Mo2FeB2 (P4/mbm): theory against experiment

Lattice constant c
- calculated, r2SCAN: 3.14 Å
- calculated, PBEsol: 3.137 Å
- expt.: 3.146 Å (powder XRD)

Density
- calculated, PBEsol: 8.756 g/cm³
- calculated, PBE: 8.51 g/cm³
- calculated, r2SCAN: 8.5 g/cm³
- calculated, LDA: 8.95 g/cm³
- expt.: 8.441 g/cm³

Lattice constant a
- calculated, PBEsol: 5.705 Å
- calculated, r2SCAN: 5.768 Å
- expt.: 5.782 Å (powder)

Volume
- calculated, PBE: 10.51 Å³/atom
- calculated, r²SCAN+rVV10: 10.42 Å³/atom
- calculated, SevenNet-l3i5 (machine-learned potential): 10.53 Å³/atom
- calculated, SevenNet-0 (machine-learned potential): 10.54 Å³/atom
- calculated, PBEsol: 10.22 Å³/atom
- calculated, r2SCAN: 10.52 Å³/atom
- calculated, LDA: 9.99 Å³/atom
- expt.: 10.60 Å³/atom (diffraction)